Simulation summary

Compound  Space group  Case  Method  Remark  Result  experiment
NdAlSi2  P-3m1  -  HISS  -  magnetic moment per atom 0.76 Bohr magnetons per atom  -
CoC4N2H4Cl2  Cmmm, no. 65  -  SOGGA11  -  largest atomic spin magnetic moment 0.909 Bohr magnetons  -
Fe5Pt  C2/m, no. 12  NM calculation  DFT (PBEsol)  -  average DOS within approximately ±0.2 eV of the Fermi level 1.540 states/eV per atom; relative energy vs. the run started from ferromagnetic order 132.5 meV per Fe atom  -
Co2FeTa2  Immm, no. 71  in the unit cell of Zr2FeCo2  PBEsol+DMFT  -  largest long-lived d-shell local moment in the paramagnetic state 1.668 Bohr magnetons; instantaneous d-shell moment (maximum over sites) 2.280 Bohr magnetons  -
EuAgTeF  P4/nmm  -  DFT (PBEsol)  -  magnetic moment per atom 1.75 Bohr magnetons per atom  -
TaScMg2O6  R3, no. 146  -  r2SCAN meta-GGA  -  second-order elastic constant C13 103.1 GPa; second-order elastic constant C33 283.8 GPa; second-order elastic constant C44 96.06 GPa; Poisson's ratio (Hill) 0.270; isotropic aggregate VP 7.354 km s⁻¹; polycrystalline shear wave velocity 4.131 km s⁻¹  -
NiFr2H4  I4/mmm, no. 139  -  r2SCAN meta-GGA  -  median of the energy distribution of optical transitions 7.054 eV  -
Zn3Hg3Se5Te  P3m1, no. 156  -  SevenNet-0 (machine-learned potential)  without LO-TO splitting  ω_max(Γ) 192 cm^-1  -
Mo2WS2Te4  P3m1, no. 156  -  vdW-DF2  -  calculated bandgap energy 0.00 eV  -
GeBi2Te4  R-3m, no. 166  under uniaxial strain of -1.2% in the [11-20] direction  DFT-LDA  -  V/N 30.9 Å^3/atom  unstrained GeBi2Te4 (R-3m): volume = 29.61 Å³/atom (diffraction)
AlGeTaO6  P42nm, no. 102  under uniaxial strain of +1% in the [001] direction  DFT (PBEsol)  -  harmonic mean of the directional hole effective masses 1.597 m_0; strain energy Es 1.181 meV per atom; uniaxial stress σ (positive in tension) 3.963 GPa  -
Al3N2As  Cmc21  +2.25% biaxial strain in the (001) plane  PET-OMAD-S (machine-learned potential)  -  V/N 13.9 Å^3/atom  -